DFT results

formula, space group, case, theory, result, experiment
gupeiite (Fe3Si), -, -, r2SCAN, density of states within about 0.2 eV of the Fermi level 0.664 states/eV per atom; mean Fermi velocity 4.263 10⁵ m/s; spin polarisation near the Fermi level -29.85 %; largest spin moment on one atom 2.606 μB, ordered moment = 1.2 μB (for Fe)
orthorhombic Al6ZnPd, No. 47, -2% axial strain in the [100] direction, PET-MAD-S 1.6 (machine-learned potential), volume 15.1 Å³/atom, -
orthorhombic Mn2EuCSi, No. 63, -, PBE+U, lattice constant a 3.917 Å; lattice constant b 10.66 Å; lattice constant c 7.034 Å, -
infinite-layer FeCaO2, No. 123, at the lattice parameters of CaCuO2, WC, magnetic moment 0.79 μB/atom, -